Calculated properties

With SCAN, we obtain for B1 niobium carbide (remark: without LO-TO splitting) a highest phonon wavenumber at q = 0 (without LO–TO splitting) of 520 cm^-1. Measurements on NbC (Fm-3m) find a zone-centre TO phonon of 17 THz (zone-centre optical mode, TO and LO not distinguished).
Calculations on zinc-blende beryllium selenide with HSE06+D3 yield a formation enthalpy of -0.93 eV per atom.
Calculations on B2 TiRu (Pm-3m) with r2SCAN+rVV10 yield a cohesive energy of 6.64 eV per atom.
Calculations on rock-salt chromium nitride with rev-vdW-DF2 (remark: without LO-TO splitting) yield a highest phonon wavenumber at q = 0 (without LO–TO splitting) of 544 cm^-1. As measured, CrN (Fm-3m) has a highest zone-centre phonon of 403 cm⁻¹ (film, 300 K, far-infrared ellipsometry).